K2Li8TaNbO10 in P1, +1.6% biaxial strain in the (010) plane, other dimensions held; DFT-r2SCAN (remark: doubtful); mean electron mass: 5.07 m_e
γ-alane, uniaxial strain ∥ [100]: +1%; HSE06@PBE; calculated smallest direct gap: 4.440 eV; vs measured: unstrained AlH3 (R-3c): optical gap = 3.72 eV (powder, UV-vis diffuse reflectance absorption edge)
NbCr₂Ta₃C₆ in P3; DFT-PBE; density: 9.958 g/cm³; mean distance to the nearest neighbour: 2.037 Å; lattice constant a: 5.193 Å; lattice constant c: 5.795 Å; mean distance from the Nb site to its 6 nearest neighbours: 2.183 Å
LiRhSc₂ in Fm-3m; DFT-r2SCAN; density of states within about 0.2 eV of the Fermi level: 0.605 states/eV per atom; mean Fermi velocity: 4.130 10⁵ m/s
Sn₂GeGa in Cm; PET-MAD-S 1.6 (machine-learned potential); shear modulus (Hill average): 21.66 GPa; Young's modulus (Hill average): 57.49 GPa; Poisson's ratio (Hill average): 0.327; longitudinal speed of sound in a polycrystal: 3.505 km/s; transverse speed of sound in a polycrystal: 1.776 km/s; elastic Debye temperature: 208.5 K
B2 ScRu in Pm-3m, -1.2% uniaxial strain along [001]; MACE-MPA-0 (machine-learned potential); volume: 16.5 Å³/atom; vs measured: unstrained ScRu (Pm-3m): volume = 16.43 Å³/atom (diffraction)
rock-salt InN in Fm-3m, -2.25% biaxial strain in the (001) plane; DFT (LDA); energy relative to the unstrained cell: 14.26 meV/atom; mean in-plane stress, positive in tension: -8.555 GPa
Sr₂BiNbO₆ in I4/m; HSE06@PBE; calculated band gap: 3.45 eV
SnSi₇ in P-43m, (001)-plane biaxial strain: +1%; PET-OMAD-S (machine-learned potential) (remark: without LO-TO splitting); top optical phonon: 472 cm-1
rhombohedral BTO in R3m, shear strain of +3% between the [0001] and [11-20] directions; DFT (LDA); calculated smallest direct gap: 2.928 eV; vs measured: unstrained BaTiO3 (tetragonal, P4mm): smallest direct gap = 3.05 eV (single crystal, 298 K, from k^2 extrapolation, optical absorption edge)
Mn₄Sn₄O₁₃ in F-43m; DFT-r2SCAN; largest spin moment on one atom: 2.830 μB
TaNbN₂ in P-3m1, (0001)-plane biaxial strain: +1.2%; PET-OMAD-S (machine-learned potential); volume: 10.6 Å³/atom
Cd₃MnAs₂I₂ in P3m1, antiferromagnetic order between adjacent (0001) planes; DFT-HSE06; largest spin moment on one atom: 4.469 μB
Au₄PbSiP₂Sb₂ in Amm2; DFT-PBEsol; volume: 22.9 Å³/atom
GeInSbSe4 in I-4m2; MACE-MPA-0 (machine-learned potential); lowest optical phonon at the zone centre (negative if imaginary): -84.82 cm⁻¹
Ta₂Nb₂Mo₂C₃ in C2/m; DFT-PBEsol; density of states within about 0.2 eV of the Fermi level: 0.371 states/eV per atom
LiCaCu₄ in Cmmm, (100)-plane biaxial strain: +1%; DFT-PBE; volume: 16.4 Å³/atom
Pb2SSe in R-3m; DFT (LDA); volume: 25.7 Å³/atom
KYS₂ in R-3m; DFT-PBE; lattice constant a: 4.048 Å; lattice constant c: 22.06 Å; density: 3.058 g/cm³; mean distance to the nearest neighbour: 2.877 Å; vs measured: a = 4.022, c = 21.856 Å (NaFeO2 type)
WMoO₄ in P-6m2; vdW-DF2; mean electron mass: 0.68 m_e
WMoS4 in P-6m2, -1.5% biaxial strain in the (0001) plane; PBE+D3(BJ); energy relative to the unstrained cell: 7.670 meV/atom; mean in-plane stress, positive in tension: -4.657 GPa
HfZrTi₂S₈ in Cmm2, (001)-plane biaxial strain: -1%; GFN1-xTB (tight binding); calculated band gap: 0.22 eV
SnSiO4 in R-3m; SevenNet-l3i5 (machine-learned potential); energy of formation: -1.99 eV/atom
Cs₂ClBr in P4/mmm, (001)-plane biaxial strain: +1.2%; DFT-PBEsol; lattice constant a: 4.203 Å; lattice constant c: 8.277 Å; density: 4.329 g/cm³; mean distance to the nearest neighbour: 3.601 Å; shortest distance from Cs to its first shell of neighbours: 3.580 Å; longest distance from Cs to its first shell of neighbours: 4.283 Å